Calculated properties

Formula  Space group  Case  Functional  Remark  Calculated band gap [eV]  expt.
BiSb3Se6  P21/m, No. 11  (100) face, 11.4 Å thick film  HISS+SOC  -  1.20  -
Ga2SeS  P-3m1  -  rVV10  -  1.18  -
Be2Ge2PAs3  C2, No. 5  -  PBE0  -  1.98  -
RbSnCl3  P21/m  (100) surface, 11.0 Å film  r²SCAN  -  3.68  -
ordered HfBr2.5I0.5  Amm2, No. 38  -  r2SCAN+D3(BJ)  doubtful: the gap is so narrow that the bands may be crossed or inverted  0.13  -
LaCuAuGe2  I-4m2, No. 119  (100) face, 6.4 Å thick film  GGA-PBEsol  -  0.00  -
Sb3AsS6  P21/m, No. 11  two-dimensional crystal, 2-layer  HSE06+D3(BJ)  -  1.11  -
Sc3AgIn2  P-3m1, No. 164  -  HSE  -  0.00  -
NbPt4Pd2  -  (110)-oriented slab, film thickness ~11 Å, plane indexed on the ordered lattice  HSE  -  0.00  -
BeZn3Se4  R3m, No. 160  -  r2SCAN+rVV10  -  2.30  -
AgZnGa  P3m1, No. 156  -  HSE03  -  0.00  -
MgPdAuZn  -  (110) film, about 13 Å thick, with Cu for the outermost Au  HSE  -  0.00  -
NbMoAl6  C2/m, No. 12  (010) face, 9.7 Å thick film  GGA-PBEsol  -  0.00  -
La2PdGa10  -  (101) film, about 13 Å thick (on the ordered crystal's own axes), with In for the outermost Ga  HSE12s  -  0.00  -
MgLuNO  P4/mmm, No. 123  -  HISS  -  2.66  -
SrYAu2Zn2  C2/m, No. 12  -  HSE  -  0.00  -
Sr3MnNi2O9  P-3m1  -  HSE  -  0.00  -
cubic BaF2  Fm-3m  (110) surface, 6.5 Å film  r²SCAN  -  6.15  bulk BaF2 (Fm-3m): band gap = 10.5 eV
ordered In0.25Ga0.75  -  (100)-oriented slab, ~8 Å thick ({110} of the parent tetragonal lattice), outermost Ga replaced by Pd  HISS  -  0.00  -
V2Ti2O7  P-1, No. 2  (010) face, 5.0 Å thick film  PBEsol+DMFT  -  1.09  -
NiS6F2  C2/m  -  PBEsol+DMFT  not the ground state  2.01  -
MnCo2Ga3  P4/mmm, No. 123  (110) face, 3.9 Å thick film  HSE  -  0.00  -
Cs2TaBr2Cl2I2  Fmmm, No. 69  -  HSE  doubtful: a missing or small moment may come from starting with too little spin, or none  0.00  -
LiSeAsS  Cm, No. 8  -  HSE  -  0.69  -